{"formula": "Ba₄SbNbS₈", "sg": "C2/m", "case": "-1.2% strain applied along the [010] axis", "xc": "DFT (PBE)", "lattice constant a [Å]": 16.64, "lattice constant b [Å]": 4.903, "lattice constant c [Å]": 10.06, "density [g/cm³]": 4.333, "mean transverse strain [%]": 0.253}
{"formula": "CaCdSnH2", "sg": "P3m1", "xc": "MACE-MPA-0 (machine-learned potential)", "remark": "without LO-TO splitting", "highest zone-center phonon [cm-1]": 1256}
{"formula": "AuPd2Ge", "sg": "Fm-3m", "xc": "r2SCAN meta-GGA", "remark": "doubtful: it includes the strain energy of another functional's geometry", "formation energy [eV/atom]": -0.2}
{"formula": "Nd2CuO4-type PdLa₂O₄", "case": "under 2 GPa", "xc": "DFT (PBE)", "theoretical band gap [eV]": 0.0}
{"formula": "TiRhNi2", "sg": "P63/mmc", "xc": "DFT (PBE)", "formation energy [eV/atom]": -0.5}
{"formula": "ZrHfO₄", "sg": "Cmmm", "xc": "HSE06@PBE", "theoretical band gap [eV]": 5.5}
{"formula": "FePt₃", "sg": "P4/mmm", "case": "(001) biaxial strain, ε = +1.2%", "experiment": "unstrained FePt3 (Pm-3m): volume = 14.42 Å³/atom (diffraction)", "xc": "MEAM (force field)", "volume [Å³/atom]": 14}
{"formula": "α-GeTe", "sg": "R3m", "case": "+2.4% uniaxial strain along [0001], other dimensions held", "xc": "DFT (PBEsol)", "lowest optical phonon at the zone centre (negative if imaginary) [cm⁻¹]": 91.11}